Calculated properties

formula	space group	functional	remark	top optical phonon [cm⁻¹]	measured
Cu₆CrO₈	Pm3̄	r²SCAN+U	without LO-TO splitting	625	-
Li4Sr3Ge2N6	C2/m	r2SCAN	without LO-TO splitting	750	-
monoclinic Cu2SiS3	Cc	r2SCAN	without LO-TO splitting	553	-
AgHg4F10	C2/m	r2SCAN	has imaginary modes; without LO-TO splitting	450	-
BaCoTeO₅	C2/c	r²SCAN+U	has imaginary modes; without LO-TO splitting	773	-
manganese silicon nitride (MnSiN₂)	Pna2₁	r2SCAN	without LO-TO splitting	944	-
Ba₂AgScO₄	P4/mmm	r2SCAN	without LO-TO splitting	609	-
LiMoS₂	P1̄	r2SCAN	without LO-TO splitting	425	-
MnCo₄Al₅	P4/mmm	r2SCAN	without LO-TO splitting	415	-
Ba₃PtO₄	I4/mmm	r2SCAN	without LO-TO splitting	625	-
sodium cyanide phase III	-	r2SCAN	without LO-TO splitting	2153	-
magnesium hydrogen sulfate (Mg(HSO₄)₂)	P2₁/c	r2SCAN	without LO-TO splitting	3342	-
Cu₃Sn	Cmcm	r2SCAN	without LO-TO splitting	219	-
La₁₀Si₈O₃	P6/mmm	r2SCAN	has imaginary modes; without LO-TO splitting	413	-
Li₂SeO₄·H₂O	P2₁	r2SCAN	without LO-TO splitting	3670	-
Lu3Au3Sb4	I-43d	r2SCAN	without LO-TO splitting	181	-
LiInSi₂O₆ clinopyroxene	-	r2SCAN	without LO-TO splitting	1063	-
KNbS₂	P6₃/mmc	r2SCAN	without LO-TO splitting	407	-
Ca₂GeSiN₄	I4̄	r2SCAN	without LO-TO splitting	855	-
YAg3Sc2Se6	C2/m	r2SCAN	without LO-TO splitting	233	-
pseudocubic Si₃P₄	P4̄3m	r2SCAN	without LO-TO splitting	516	Si3P4 (P-43m): highest zone-centre phonon 494 cm⁻¹ (nanostructure, infrared absorption)
K₂BaNpO₅	Immm	r2SCAN	has imaginary modes; without LO-TO splitting	674	-
α-manganese arsenide	-	r2SCAN	without LO-TO splitting	269	-
KGe3TaO9	P-6c2	r2SCAN	without LO-TO splitting	987	highest zone-centre phonon 976 cm⁻¹ (powder, Raman)
Ag₂MgSiS₄	I4̄	r2SCAN	without LO-TO splitting	497	-
Ba₅Bi₃F	I4/mcm	r²SCAN+rVV10	without LO-TO splitting	236	-
BaHf₄(PO₄)₆	R3̄	r2SCAN	without LO-TO splitting	1228	-
Sr₂HfSnO₆	P2₁/c	r2SCAN	without LO-TO splitting	790	-
LiTl₂CuSe₄	I4̄	r²SCAN+rVV10	without LO-TO splitting	373	-
InWO₂	C2/m	r²SCAN+U	without LO-TO splitting	474	-
palladium(II) selenide (PdSe)	P4₂/mbc	r2SCAN	without LO-TO splitting	265	-
Sr3CrSb2O9	P-3m1	r²SCAN+U	has imaginary modes; without LO-TO splitting	689	-